Calculated properties

Calculations on ThAuIn in F-43m with r2SCAN yield a total magnetic moment per atom of 0.00 Bohr magnetons per atom.
Calculations on NaFe2F6 in C2 with r2SCAN+U yield an average volume per atom of 12.8 Å^3/atom.
With r2SCAN, we obtain for Cs2AgCuO4 in Amm2 an average volume per atom of 23.2 Å^3/atom.
Calculations on HfNi4Be4 in P42/nmc with r2SCAN yield a ρ of 7.85 g/cm³, an energy above the convex hull of competing phases of 178 meV per atom, an atomisation energy per atom of 4.74 eV per atom and a N(EF) of 0.50 per eV per atom.
Calculations on SrB2O4 in C2/c with r2SCAN yield a formation enthalpy of -2.91 eV per atom.
Calculations on AlP2O5N in F222 with r2SCAN yield an electronic dielectric permittivity εel (r2SCAN meta-GGA) of 1.90.
Calculations on FeH2 in I4/mmm with r2SCAN yield a formation enthalpy of 0.18 eV per atom.
With GW (G₀W₀@r2SCAN), we obtain for BaSiF6 in R-3m (start: r²SCAN) a calculated bandgap of 12.76 eV.
With HSE06, we obtain for NbIBr3 in C2/m a calculated direct gap Eg^dir of 1.85 eV.
Calculations on Ti2Te2Se in R-3m with r2SCAN+rVV10 yield a calculated bandgap of 0.00 eV.
Calculations on skutterudite RhAs3 with HSE06 yield a calculated bandgap of 0.05 eV.
With r2SCAN, we obtain for Gd3LuAs4 in Pm-3m a largest local moment of 7.03 μ_B, a saturation magnetization of 0.00 T, an abs((N_↑ − N_↓)/(N_↑ + N_↓)) at EF of 0.0 % and an energy of the lowest non-ferromagnetic order relative to the ferromagnetic state of -4 meV per magnetic atom.
With PBE, we obtain for GdScRh2 in P4/mmm an average volume per atom of 20.9 Å^3/atom.
Calculations on ordered Zr0.5Ti0.5I2 in Pmn2_1 with r2SCAN+rVV10 yield a formation enthalpy of -0.96 eV per atom.
With PBE, we obtain for K2NiO2 in Immm an average volume per atom of 15.3 Å^3/atom. Measurements on K2NiO2 (I4/mmm) find a volume of 20.06 Å³/atom (diffraction).
With r2SCAN+rVV10, we obtain for NiZr2S4 in P-3m1 a total magnetic moment per atom of 0.00 Bohr magnetons per atom.